{"compound": "(110)-oriented RuCoNiAl surface", "space_group": "F-43m, No. 216", "system": "4.1-Å-thick slab", "method": "DFT (r2SCAN)", "work function φ [eV]": 4.64}
{"compound": "InGa2P3", "space_group": "P21, No. 4", "system": "V_In⁰, supercell size: 24 atoms", "method": "DFT (r2SCAN)", "average displacement of first-nearest-neighbor atoms away from the defect site [Å]": -0.100, "max. displacement of host atoms [Å]": 0.220}
{"compound": "(010)-oriented In2AlP3 surface", "space_group": "Cc, No. 9", "system": "18.2-Å-thick slab", "method": "HSE06@PBE", "E_vac − E_VBM [eV]": 5.79}
{"compound": "cubic GaAs", "method": "PBE+D3", "volume [Å³ per atom]": 23.8, "observed": "volume = 22.59 Å³/atom (diffraction)"}
{"compound": "(110)-oriented CsRbPtCl6 surface", "space_group": "F-43m, No. 216", "system": "7.4-Å-thick slab", "method": "DFT-PBE", "mean nearest-neighbour distance [Å]": 2.597, "film thickness t from the outermost nuclear positions [Å]": 6.680, "shortest interatomic distance d_min [Å]": 2.339}
{"compound": "(111)-oriented W surface", "space_group": "Im-3m, No. 229", "system": "5.5-Å-thick slab", "method": "DFT-PBE", "density of states within about 0.2 eV of the Fermi energy [states/eV per atom]": 0.850}
{"compound": "Cd2ZnCl6", "space_group": "C2/m", "system": "sheet, 2 layers", "method": "HSE06@PBE", "theoretical bandgap energy [eV]": 5.18}
{"compound": "NaV3O8", "space_group": "P21/m", "system": "neutral O vacancy (site 1 of 8), 48-atom cell", "method": "RPBE", "net spin magnetization integrated over the cell [μB]": 2, "maximum local spin moment [μB]": 0.482}
{"compound": "Co3NiH4", "space_group": "Pm-3m, No. 221", "method": "DFT-PBEsol", "ρ [g/cm^3]": 8.082, "mean nearest-neighbour distance [Å]": 1.832, "lattice parameter a [Å]": 3.665, "mean interatomic distance between nickel and its 6 nearest neighbouring atoms [Å]": 1.832, "mean interatomic distance between cobalt and its 6 nearest neighbouring atoms [Å]": 1.832}
{"compound": "Hf2ZrCN2", "space_group": "P3m1, No. 156", "method": "r2SCAN+SOC", "density of states within about 0.4 eV of the Fermi energy [states/eV per atom]": 0.272}
{"compound": "(110)-oriented B3 AlAs surface", "system": "12.2-Å-thick slab", "method": "BLYP", "remark": "doubtful: it includes the strain energy of another functional's geometry", "surface energy γ [J m⁻²]": 0.60}
{"compound": "In2Al5GaAs8", "space_group": "Imm2, No. 44", "method": "DFT (r2SCAN)", "heat of formation [eV per atom]": -0.53}
{"compound": "(110)-oriented NbC surface", "space_group": "F-43m, No. 216", "system": "10.2-Å-thick slab", "method": "WC", "remark": "doubtful: it includes the strain energy of another functional's geometry", "surface energy γ [J m⁻²]": 2.20, "observed": "NbC (Fm-3m): mean surface energy = 2.35 J/m²"}
{"compound": "Sb", "system": "(0001) film, about 7 Å thick", "method": "WC", "remark": "doubtful", "density of states within about 0.2 eV of the Fermi energy [states/eV per atom]": 0.081}
{"compound": "PdNi3Si4", "space_group": "Pm", "system": "Cu substituting for Ni (site 3 of 3), 1 in 12", "method": "DFT-PBEsol", "density of states within about 0.4 eV of the Fermi energy [states/eV per atom]": 0.288}
{"compound": "ZnCdIn4O8", "space_group": "I-4m2, No. 119", "method": "DFT (r2SCAN)", "lattice parameter a [Å]": 6.429, "cell parameter along the c axis [Å]": 9.090}